[r2SCAN] BaPd₂AsP [I4/mmm]: V/N = 21 Å^3/atom
[r2SCAN+D4] 1T-GeI₂: V/N = 36 Å^3/atom [experiment: GeI2 (P-6m2): volume 32.94 Å³/atom (diffraction)]
[a calculation of effective masses (r2SCAN on HSE06's structure, without spin-orbit coupling)] tetrarooseveltite (BiAsO₄): ⟨mh*⟩ = 1.27 m₀, conduction-band density of states effective mass = 1.582 m₀, smallest principal value of the conduction-band effective mass tensor = 0.553 m₀, electron effective mass in the heaviest direction = 0.699 m₀, CB to CB+1 separation ΔE at the CBM k-point = 1.45 eV, DOS effective mass md* for holes = 3.012 m₀
[r2SCAN+U] Li₃UO₄ [Pm3̄m]: theoretical minimum vertical gap between the valence and conduction bands = 0.57 eV
[LDA] KOCN [R3m]: V/N = 18 Å^3/atom
[r2SCAN] Li₂HgZrF₈ [I4̄]: theoretical band-gap energy = 4.7 eV
[r2SCAN] ordered Sn₀.₂₅Ge₀.₂₅Si₀.₅ [I4̄2d]: calculated density = 4.26 g/cm³, ΔE vs. competing phases = 100 meV per atom
[r2SCAN+rVV10] SnICl [Pnma]: theoretical band-gap energy = 2.7 eV
[HSE06] ordered PbZr₀.₅Ti₀.₅O₃ [R3m]: V/N = 13 Å^3/atom
[r2SCAN+rVV10] La₂H₅ [R3̄m]: net transport spin polarization along the majority-spin direction = 0.0 %, root-mean-square Fermi speed ⟨v_F²⟩^(1/2) = 3.74 10⁵ m/s, min. plasma freq. over all directions = 0.74 eV, resistivity–mean free path product = 41.2 10⁻¹⁶ Ω m², resistivity × electron MFP, best axis = 28.8 10⁻¹⁶ Ω m², resistivity–mean free path product along the least favorable axis = 292.5 10⁻¹⁶ Ω m²
[r2SCAN] Cu2As3P [P-1]: ΔE vs. competing phases = 29 meV per atom
[r2SCAN] Na₃Cu₃O₂Te [R3̄m]: formation energy from the elements = -0.7 eV per atom
[r2SCAN] AlTi4N5 [R3m]: formation energy from the elements = -1.8 eV per atom
[r2SCAN] Sr₂TaSbO₆ [P2₁/c]: V/N = 14 Å^3/atom
[PBEsol] ThCo₂H₆ [P6/mmm]: V/N = 8 Å^3/atom
[r2SCAN] MgCdZnP₂ [P2/m]: calculated density = 4.61 g/cm³, ΔE vs. competing phases = 57 meV per atom, cohesion energy = 2.58 eV per atom
[G0W0@r2SCAN (with r2SCAN's spin-orbit coupling added)] ZnTe [F-43m]: theoretical direct QP gap minus fundamental QP gap (G_0W_0, SOC included) = 0.00 eV
[r2SCAN+rVV10] SrIn₂C₄ [P6/mmm]: V/N = 18 Å^3/atom
[HSE06] baddeleyite-type HfO₂: theoretical band-gap energy = 5.7 eV [experiment: band gap 5.8 eV (monoclinic)]
[r2SCAN] IrO₂ [P3̄m1]: calculated density = 10.25 g/cm³, ΔE vs. competing phases = 304 meV per atom, cohesion energy = 4.91 eV per atom, electronic DOS g(EF) = 0.72 per eV per atom [experiment: IrO2 (tetragonal, P42/mnm): density 11.66 g/cm³, cohesive energy 4.6736 eV per atom (0 K)]
[r2SCAN] CaSnF₆ [R3̄] (remark: without LO-TO splitting): top zone-centre optical mode = 613 cm^-1
[HSE06] Cs₂CeI₆ [Fm3̄m]: theoretical minimum vertical gap between the valence and conduction bands = 1.84 eV
[vdW-DF3-opt2] Zr₄ONCl₄ [P3̄m1]: formation energy from the elements = -2.0 eV per atom
[phonons alone in PBEsol, at 300 K] KAlGe [P4/nmm]: electronic mean free path ℓ at T = 300 K = 8.0 nm